2H-SiC, wurtzite-type initial configuration | rev-vdW-DF2 | shear modulus (Hill average) 185.9 GPa | Young's modulus (Hill average) 433.1 GPa | energy relative to the P-6m2 structure -526.1 meV/atom | Poisson's ratio (Hill average) 0.165 | Vickers hardness (empirical estimate) 28.07 GPa; vs experiment: SiC (4-layer polytype, P63mc): Knoop hardness 24.26 GPa (ceramic, 300 g load, mixed 4H/6H, powder with 0.6 wt% O); SiC (phase not stated): shear modulus 181 GPa (sublimed, 3.157 g/cm3), Young's modulus 450 GPa (bulk form), Poisson's ratio 0.17 (dense ceramic)
B1 NbC | MACE-MPA-0 (machine-learned potential) | shear modulus (Hill average) 176.4 GPa | Young's modulus (Hill average) 450.1 GPa | elastic constant C11 663.5 GPa | elastic constant C12 170.2 GPa | elastic constant C44 140.6 GPa; vs experiment: shear modulus 167 GPa (average shear modulus), Young's modulus 580 GPa, C11 620 GPa (rock salt, single crystal), C12 200 GPa (rock salt, single crystal), C44 150 GPa (rock salt, single crystal)
orthorhombic TiGeO₄ [Cmmm, No. 65], in the unit cell of SnGeO₄ | MACE-MPA-0 (machine-learned potential) | shear modulus (Hill average) 91.74 GPa | Young's modulus (Hill average) 224.7 GPa | Poisson's ratio (Hill average) 0.225 | longitudinal speed of sound in a polycrystal 7.502 km/s | transverse speed of sound in a polycrystal 4.471 km/s | elastic Debye temperature 660.0 K
B3 MgO, in the unit cell of ZnO | DFT (PBEsol) | shear modulus (Hill average) 45.68 GPa | Young's modulus (Hill average) 122.3 GPa | elastic constant C11 151.6 GPa | elastic constant C12 113.8 GPa | elastic constant C44 81.27 GPa; vs experiment: unstrained MgO (Fm-3m): shear modulus 131 GPa, Young's modulus 310 GPa (ceramic, typical value)
tetragonal CsGeBrI₂ [P4/mmm, No. 123] | PET-MAD-S 1.6 (machine-learned potential) | shear modulus (Hill average) 11.83 GPa | Young's modulus (Hill average) 29.81 GPa | elastic constant C11 44.22 GPa | elastic constant C12 5.27 GPa | elastic constant C13 10.82 GPa | elastic constant C33 44.12 GPa
Mg3S2Se [I-4m2] | DFT (PBEsol) | shear modulus (Hill average) 16.94 GPa | Young's modulus (Hill average) 46.04 GPa | elastic constant C11 83.43 GPa | elastic constant C12 31.85 GPa | elastic constant C13 48.16 GPa
zinc-blende GaP [F-43m] | RPBE | shear modulus (Hill average) 49.71 GPa | Young's modulus (Hill average) 120.8 GPa | elastic constant C11 118.3 GPa | elastic constant C12 46.89 GPa | elastic constant C44 62.06 GPa; vs experiment: shear modulus 58 GPa (zincblende, isotropic polycrystal average), Young's modulus 142 GPa, C11 142 GPa (cubic, single crystal, 298 K), C12 62.5 GPa (cubic, single crystal), C44 71.43 GPa
rhombohedral Ti₄Hf₂C₅ [R3̄m, No. 166] | PET-OMat-S (machine-learned potential) | shear modulus (Hill average) 92.51 GPa | Young's modulus (Hill average) 239.8 GPa | elastic constant C11 316.6 GPa | elastic constant C12 164.7 GPa | elastic constant C13 132.1 GPa | elastic constant C33 280.4 GPa
orthorhombic InGaAlP₃ [Imm2, No. 44] | GFN1-xTB (tight binding) | shear modulus (Hill average) 33.37 GPa | Young's modulus (Hill average) 86.69 GPa | Poisson's ratio (Hill average) 0.299 | Vickers hardness (empirical estimate) 5.039 GPa | longitudinal speed of sound in a polycrystal 5.653 km/s | transverse speed of sound in a polycrystal 3.028 km/s
LiNbO3-type MgTiO₃ [R3c, No. 161] | MACE-MPA-0 (machine-learned potential) | shear modulus (Hill average) 75.81 GPa | Young's modulus (Hill average) 195.6 GPa | elastic constant C11 296.8 GPa | elastic constant C12 116.5 GPa | elastic constant C13 83.86 GPa | elastic constant C33 245.8 GPa
trigonal Hf₂ZrC₂N [P3̄m1, No. 164] | MACE-MPA-0 (machine-learned potential) | shear modulus (Hill average) 185.3 GPa | Young's modulus (Hill average) 450.4 GPa | elastic constant C11 526.1 GPa | elastic constant C12 149.9 GPa | elastic constant C13 138.6 GPa | elastic constant C33 472.5 GPa
hexagonal TiSiC₂ [P6₃mc, No. 186] | PET-OMat-S (machine-learned potential) | shear modulus (Hill average) 79.85 GPa | Young's modulus (Hill average) 208.7 GPa | elastic constant C11 328.6 GPa | elastic constant C12 106.3 GPa | elastic constant C13 121.6 GPa | elastic constant C33 267.4 GPa
Fe2CoPt [Pmm2] | EAM (force field) (remark: doubtful: it relaxed to a cell whose proportions differ from the given one's by over 8%) | shear modulus (Hill average) 78.27 GPa | Young's modulus (Hill average) 210.8 GPa | Poisson's ratio (Hill average) 0.347 | longitudinal speed of sound in a polycrystal 5.063 km/s | transverse speed of sound in a polycrystal 2.452 km/s | elastic Debye temperature 361.8 K
orthorhombic Pb₃SnTe₄ [Cmmm, No. 65] | DFT (PBEsol) | shear modulus (Hill average) 28.24 GPa | Young's modulus (Hill average) 70.15 GPa | Poisson's ratio (Hill average) 0.242 | longitudinal speed of sound in a polycrystal 3.241 km/s | transverse speed of sound in a polycrystal 1.891 km/s
cubic CaZrO₃ [Pm3̄m, No. 221], P = 2.5 GPa | DFT (PBEsol) | shear modulus (Hill average) 89.94 GPa | Young's modulus (Hill average) 230.7 GPa | elastic constant C11 376.7 GPa | elastic constant C12 77.08 GPa | elastic constant C44 63.10 GPa | Poisson's ratio (Hill average) 0.283; vs experiment: CaZrO3 (Pnma) at ambient pressure: Young's modulus 180 GPa (ceramic)
rhombohedral ordered InTe₀.₅Se₀.₅ [R3m, No. 160] | DFT-LDA (remark: doubtful) | shear modulus (Hill average) 17.23 GPa | Young's modulus (Hill average) 44.08 GPa | elastic constant C11 65.79 GPa | elastic constant C12 23.12 GPa | elastic constant C13 19.91 GPa | elastic constant C33 47.01 GPa